r2SCAN+rVV10 gives an ultrathin sheet of ZrS2 (zirconium(IV) sulfide) (remark: doubtful: it includes the strain energy of another functional's geometry) a ΔHf of -1.79 eV/atom.
LDA predicts that Li2SrTaNbO7 in P4/mmm (2 + 2 superlattice) has a ΔHf of -3.06 eV/atom.
r²SCAN gives Mn2Pt3Ni3 in Pmmm (remark: doubtful: it includes the strain energy of another functional's geometry) a ΔHf of -0.40 eV/atom.
LDA predicts that ordered Hf0.5Ti0.5N in P-3m1, trigonal (remark: doubtful: it includes the strain energy of another functional's geometry) has a ΔHf of -1.77 eV/atom.
r²SCAN gives CdPb3Se2Te2 in P21/m, monoclinic (periodic 2/2 multilayer) a ΔHf of -0.56 eV/atom.
PBEsol gives NiRu2 in P-3m1, trigonal a ΔHf of 0.15 eV/atom.
PBE predicts that ordered Mg0.5Zn0.5S in P3m1, trigonal (remark: doubtful: it includes the strain energy of another functional's geometry) has a ΔHf of -1.09 eV/atom.
PBE+D3(BJ) predicts that a sheet of TaS2 has a ΔHf of -1.08 eV/atom.
PBEsol predicts that Zr4C2SeS in P-3m1 (2 + 2 superlattice) has a ΔHf of -1.43 eV/atom.
In experiments on Co2FeSi (Fm-3m), the formation enthalpy is -154 kJ/mol (powder, 298 K, high-temperature direct synthesis calorimetry). r²SCAN predicts that Heusler Co2FeSi (remark: doubtful: it includes the strain energy of another functional's geometry) has a ΔHf of -0.44 eV/atom.
SevenNet-l3i5 (machine-learned potential) gives Zn2STe in P-4m2 a ΔHf of -0.59 eV/atom.
MACE-MPA-0 (machine-learned potential) predicts that Al2GaSb3 in I-4m2, tetragonal has a ΔHf of -0.17 eV/atom.
LDA gives an ultrathin sheet of GeSb2Se4 (remark: doubtful: it includes the strain energy of another functional's geometry) a ΔHf of -0.18 eV/atom.
PET-OMat-S (machine-learned potential) predicts that LaThAg4 in P6/mmm (1 + 1 superlattice) has a ΔHf of -0.23 eV/atom.
AM05 predicts that BiLiTe2 in I41/amd, tetragonal has a ΔHf of -0.48 eV/atom.
PBE gives Cu2InS4Tl in I-4, tetragonal a ΔHf of -0.37 eV/atom.